First-principles data

LDA run on ZnWO4 in P2/c finished: isotropic shear modulus = 63.3 GPa, orientation-averaged Young's modulus = 170 GPa, isotropic transverse contraction ratio = 0.341, stiffness matrix element C11 = 254 GPa, stiffness matrix element C12 = 134 GPa, stiffness matrix element C13 = 137 GPa
rev-vdW-DF2 run on rock-salt BaS finished: isotropic shear modulus = 25.8 GPa, orientation-averaged Young's modulus = 65.1 GPa, isotropic transverse contraction ratio = 0.260, stiffness matrix element C11 = 104 GPa, stiffness matrix element C12 = 16.1 GPa, stiffness matrix element C13 = 16.1 GPa
r²SCAN+rVV10 run on GdB6 in Pm-3m finished: isotropic shear modulus = 104 GPa, orientation-averaged Young's modulus = 261 GPa, isotropic transverse contraction ratio = 0.260, stiffness matrix element C11 = 494 GPa, stiffness matrix element C12 = 24.6 GPa, stiffness matrix element C13 = 24.6 GPa; vs experiment: Young's modulus = 209 GPa (polycrystal, 96.7% dense), C11 = 467 GPa (single crystal, 200 K, ultrasonic), C12 = 51 GPa (single crystal, 200 K, ultrasonic)
LDA run on smithsonite (ZnCO3) finished: isotropic shear modulus = 62.3 GPa, orientation-averaged Young's modulus = 164 GPa, isotropic transverse contraction ratio = 0.318, stiffness matrix element C11 = 293 GPa, stiffness matrix element C12 = 133 GPa, stiffness matrix element C13 = 96.9 GPa
HSEsol run on LuMnO3 in P63cm, No. 185 finished: isotropic shear modulus = 85.8 GPa, orientation-averaged Young's modulus = 223 GPa, isotropic transverse contraction ratio = 0.302, stiffness matrix element C11 = 256 GPa, stiffness matrix element C12 = 132 GPa, stiffness matrix element C13 = 140 GPa
rVV10 run on BaMgF4 in Cmc21, No. 36 finished: isotropic shear modulus = 31.9 GPa, orientation-averaged Young's modulus = 81.4 GPa, isotropic transverse contraction ratio = 0.275, stiffness matrix element C11 = 137 GPa, stiffness matrix element C12 = 36.3 GPa, stiffness matrix element C13 = 65.8 GPa; vs experiment: shear modulus = 33.18 GPa (orthorhombic, 293 K, Hill average of measured single-crystal constants, ultrasonic pulse), Poisson's ratio = 0.269 (orthorhombic, 293 K, Hill average of single-crystal constants, ultrasonic pulse)
optB88-vdW run on mullite-type PbAlO(BO3) finished: isotropic shear modulus = 49.7 GPa, orientation-averaged Young's modulus = 125 GPa, isotropic transverse contraction ratio = 0.256, stiffness matrix element C11 = 86.7 GPa, stiffness matrix element C12 = 36.0 GPa, stiffness matrix element C13 = 88.0 GPa
HSE06 run on skutterudite RhAs3 finished: isotropic shear modulus = 88.2 GPa, orientation-averaged Young's modulus = 217 GPa, isotropic transverse contraction ratio = 0.232, stiffness matrix element C11 = 261 GPa, stiffness matrix element C12 = 72.1 GPa, stiffness matrix element C13 = 72.1 GPa
BLYP run on hemimorphite (Zn4Si2O7(OH)2·H2O) finished: isotropic shear modulus = 25.4 GPa, orientation-averaged Young's modulus = 68.5 GPa, isotropic transverse contraction ratio = 0.348, stiffness matrix element C11 = 104 GPa, stiffness matrix element C12 = 73.2 GPa, stiffness matrix element C13 = 45.9 GPa; vs experiment: shear modulus = 27 GPa (hemimorphite, single crystal, 298 K, Voigt-Reuss-Hill average from single-crystal moduli, Brillouin spectroscopy), Poisson's ratio = 0.345 (single crystal, Brillouin scattering)
vdW-DF-cx run on rhombohedral B4C finished: isotropic shear modulus = 170 GPa, orientation-averaged Young's modulus = 409 GPa, isotropic transverse contraction ratio = 0.200, stiffness matrix element C11 = 492 GPa, stiffness matrix element C12 = 120 GPa, stiffness matrix element C13 = 75.9 GPa; vs experiment: shear modulus = 191 GPa (typical polycrystalline ceramic, density 2.52 g/cm3), Young's modulus = 450 GPa (rhombohedral, 293 K), Poisson's ratio = 0.17 (ceramic, density 2.52 g/cm3)
LDA run on orthorhombic LaGaO3 in Pnma, No. 62 finished: isotropic shear modulus = 86.1 GPa, orientation-averaged Young's modulus = 224 GPa, isotropic transverse contraction ratio = 0.301, stiffness matrix element C11 = 288 GPa, stiffness matrix element C12 = 110 GPa, stiffness matrix element C13 = 129 GPa
r²SCAN+D3 run on europium iron garnet (Eu3Fe5O12) finished: isotropic shear modulus = 72.1 GPa, orientation-averaged Young's modulus = 187 GPa, isotropic transverse contraction ratio = 0.299, stiffness matrix element C11 = 259 GPa, stiffness matrix element C12 = 104 GPa, stiffness matrix element C13 = 104 GPa; vs experiment: shear modulus = 74.5 GPa (garnet, 298 K, Hill average of single-crystal stiffnesses), Young's modulus = 192.6 GPa (garnet, 298 K, Hill average of single-crystal stiffnesses), Poisson's ratio = 0.293 (garnet, 298 K, Hill average of single-crystal stiffnesses), C11 = 251 GPa (ultrasonic velocities), C12 = 107 GPa (ultrasonic velocities)
r²SCAN run on NaClO3 in P213 finished: isotropic shear modulus = 15.7 GPa, orientation-averaged Young's modulus = 40.1 GPa, isotropic transverse contraction ratio = 0.281, stiffness matrix element C11 = 58.5 GPa, stiffness matrix element C12 = 16.5 GPa, stiffness matrix element C13 = 16.5 GPa; vs experiment: shear modulus = 13.56 GPa (cubic, 298 K, Hill average of single-crystal constants, resonance), Poisson's ratio = 0.271 (cubic, 298 K, Hill average of single-crystal constants, ultrasonic pulse), C11 = 49.9 GPa (single crystal, 293 K, ultrasonic), C12 = 14.1 GPa (single crystal, 293 K, ultrasonic)
r²SCAN run on CaZn2 in Imma, No. 74 finished: isotropic shear modulus = 26.9 GPa, orientation-averaged Young's modulus = 68.5 GPa, isotropic transverse contraction ratio = 0.275, stiffness matrix element C12 = 14.9 GPa, stiffness matrix element C13 = 37.4 GPa, stiffness matrix element C33 = 73.4 GPa
LDA run on AlB2-type TaB2 finished: isotropic shear modulus = 221 GPa, orientation-averaged Young's modulus = 544 GPa, isotropic transverse contraction ratio = 0.228, stiffness matrix element C11 = 653 GPa, stiffness matrix element C12 = 150 GPa, stiffness matrix element C13 = 226 GPa; vs experiment: shear modulus = 228 GPa (powder), Young's modulus = 550 GPa
r²SCAN run on modified-fluorite RuO2 finished: isotropic shear modulus = 159 GPa, orientation-averaged Young's modulus = 398 GPa, isotropic transverse contraction ratio = 0.251, stiffness matrix element C11 = 451 GPa, stiffness matrix element C12 = 175 GPa, stiffness matrix element C13 = 175 GPa
optB88-vdW run on rock-salt HfC finished: isotropic shear modulus = 184 GPa, orientation-averaged Young's modulus = 442 GPa, isotropic transverse contraction ratio = 0.198, stiffness matrix element C11 = 519 GPa, stiffness matrix element C12 = 106 GPa, stiffness matrix element C13 = 106 GPa; vs experiment: shear modulus = 179 GPa (ceramic, 298 K, self-bonded sintered compact), Young's modulus = 460 GPa, Poisson's ratio = 0.18 (298 K), C11 = 500 GPa (B1 NaCl, 298 K), C12 = 114 GPa (B1 NaCl, 298 K)
B3LYP run on Zr2SnC MAX phase in P63/mmc finished: isotropic shear modulus = 79.2 GPa, orientation-averaged Young's modulus = 195 GPa, isotropic transverse contraction ratio = 0.234, stiffness matrix element C11 = 227 GPa, stiffness matrix element C12 = 79.4 GPa, stiffness matrix element C13 = 66.3 GPa; vs experiment: Young's modulus = 178 GPa
revPBE+D3 run on hP12-WB2 in P63/mmc, No. 194 finished: isotropic shear modulus = 245 GPa, orientation-averaged Young's modulus = 594 GPa, isotropic transverse contraction ratio = 0.212, stiffness matrix element C11 = 636 GPa, stiffness matrix element C12 = 154 GPa, stiffness matrix element C13 = 201 GPa
revPBE run on Cr2GaC in P63/mmc, No. 194 finished: isotropic shear modulus = 108 GPa, orientation-averaged Young's modulus = 263 GPa, isotropic transverse contraction ratio = 0.213, stiffness matrix element C11 = 289 GPa, stiffness matrix element C12 = 67.9 GPa, stiffness matrix element C13 = 92.7 GPa
PBEsol run on chalcopyrite ZnSiP2 in I-42d, No. 122 finished: isotropic shear modulus = 55.4 GPa, orientation-averaged Young's modulus = 139 GPa, isotropic transverse contraction ratio = 0.251, stiffness matrix element C11 = 144 GPa, stiffness matrix element C12 = 64.4 GPa, stiffness matrix element C13 = 68.7 GPa
vdW-DF2 run on rutile-type CoF2 finished: isotropic shear modulus = 33.2 GPa, orientation-averaged Young's modulus = 89.8 GPa, isotropic transverse contraction ratio = 0.351, stiffness matrix element C11 = 117 GPa, stiffness matrix element C12 = 92.2 GPa, stiffness matrix element C13 = 78.9 GPa; vs experiment: shear modulus = 39.22 GPa (rutile, 298 K, Hill average from single-crystal elastic constants, resonance), Poisson's ratio = 0.347 (rutile, 298 K, Hill average from single-crystal elastic constants, ultrasonic pulse)
RPBE run on FeV2O4 in Fd-3m finished: isotropic shear modulus = 38.7 GPa, orientation-averaged Young's modulus = 108 GPa, isotropic transverse contraction ratio = 0.393, stiffness matrix element C11 = 205 GPa, stiffness matrix element C12 = 150 GPa, stiffness matrix element C13 = 150 GPa
rev-vdW-DF2 run on antifluorite Mg2Sn in Fm-3m finished: isotropic shear modulus = 28.9 GPa, orientation-averaged Young's modulus = 70.5 GPa, isotropic transverse contraction ratio = 0.218, stiffness matrix element C11 = 74.1 GPa, stiffness matrix element C12 = 25.5 GPa, stiffness matrix element C13 = 25.5 GPa; vs experiment: shear modulus = 34.2 GPa (single crystal, isotropic average of measured single-crystal elastic constants), C11 = 82.4 GPa (sound velocities), C12 = 20.8 GPa (300 K)
optB88-vdW run on sinoite (Si2ON2) finished: isotropic shear modulus = 93.6 GPa, orientation-averaged Young's modulus = 222 GPa, isotropic transverse contraction ratio = 0.186, stiffness matrix element C11 = 284 GPa, stiffness matrix element C12 = 62.6 GPa, stiffness matrix element C13 = 42.8 GPa; vs experiment: shear modulus = 100 GPa (ceramic, extrapolated to zero porosity, MgO additive, ultrasonic phase comparison), Young's modulus = 220 GPa (ceramic, hot-pressed), Poisson's ratio = 0.2 (ceramic, hot-pressed)
SCAN run on zinc-blende GaP in F-43m, No. 216 finished: isotropic shear modulus = 55.8 GPa, orientation-averaged Young's modulus = 139 GPa, isotropic transverse contraction ratio = 0.243, stiffness matrix element C11 = 145 GPa, stiffness matrix element C12 = 62.4 GPa, stiffness matrix element C13 = 62.4 GPa; vs experiment: shear modulus = 58 GPa (zincblende, isotropic polycrystal average), Young's modulus = 142 GPa, Poisson's ratio = 0.31 (single crystal), C11 = 140.5 GPa (cubic), C12 = 62.53 GPa (single crystal, 300 K)
PBE+D3 run on AlB2-type MgB2 in P6/mmm finished: isotropic shear modulus = 129 GPa, orientation-averaged Young's modulus = 303 GPa, isotropic transverse contraction ratio = 0.176, stiffness matrix element C11 = 446 GPa, stiffness matrix element C12 = 60.4 GPa, stiffness matrix element C13 = 39.2 GPa; vs experiment: shear modulus = 115.6 GPa (polycrystal, 295 K, resonant ultrasound spectroscopy), Young's modulus = 273.5 GPa (ceramic, resonant ultrasound spectroscopy), Poisson's ratio = 0.183 (ceramic, resonant ultrasound spectroscopy)
HSE06 run on cubic BAs in F-43m, No. 216 finished: isotropic shear modulus = 139 GPa, orientation-averaged Young's modulus = 317 GPa, isotropic transverse contraction ratio = 0.137, stiffness matrix element C11 = 296 GPa, stiffness matrix element C12 = 70.5 GPa, stiffness matrix element C13 = 70.5 GPa; vs experiment: shear modulus = 128 GPa (cubic), Young's modulus = 388 GPa (cubic, single crystal), Poisson's ratio = 0.22 (cubic), C11 = 285 GPa (cubic, single crystal, 298 K), C12 = 79.5 GPa (zinc blende, single crystal, from C11 and literature bulk modulus)
MS2 run on titanite-type CaSi2O5 in C2/c finished: isotropic shear modulus = 71.6 GPa, orientation-averaged Young's modulus = 189 GPa, isotropic transverse contraction ratio = 0.322, stiffness matrix element C11 = 269 GPa, stiffness matrix element C12 = 89.1 GPa, stiffness matrix element C13 = 94.3 GPa
HSEsol run on Ge-I finished: isotropic shear modulus = 57.9 GPa, orientation-averaged Young's modulus = 139 GPa, isotropic transverse contraction ratio = 0.203, stiffness matrix element C11 = 135 GPa, stiffness matrix element C12 = 49.7 GPa, stiffness matrix element C13 = 49.7 GPa; vs experiment: shear modulus = 55.3 GPa, Young's modulus = 132 GPa, Poisson's ratio = 0.28, C11 = 129 GPa (cubic, single crystal, 298 K), C12 = 48 GPa (single crystal, 300 K)
HSE06 run on face-centered cubic Au finished: isotropic shear modulus = 23.4 GPa, orientation-averaged Young's modulus = 66.8 GPa, isotropic transverse contraction ratio = 0.425, stiffness matrix element C11 = 165 GPa, stiffness matrix element C12 = 139 GPa, stiffness matrix element C13 = 139 GPa; vs experiment: shear modulus = 27.8 GPa (298 K), Young's modulus = 80 GPa (fcc, 298 K), Poisson's ratio = 0.42 (hard drawn), C11 = 186 GPa (fcc), C12 = 157 GPa (single crystal, 298 K, adiabatic)
r²SCAN+rVV10 run on zircon-type LuPO4 in I41/amd, No. 141 finished: isotropic shear modulus = 76.9 GPa, orientation-averaged Young's modulus = 200 GPa, isotropic transverse contraction ratio = 0.302, stiffness matrix element C11 = 321 GPa, stiffness matrix element C12 = 35.2 GPa, stiffness matrix element C13 = 110 GPa; vs experiment: shear modulus = 73.3 GPa (Hill average of elastic constants measured by Brillouin scattering), Young's modulus = 192.1 GPa (Hill average of elastic constants measured by Brillouin scattering), Poisson's ratio = 0.31 (Hill average of elastic constants measured by Brillouin scattering), C11 = 320 GPa (Brillouin scattering), C12 = 36 GPa (Brillouin scattering), C13 = 115 GPa (Brillouin scattering)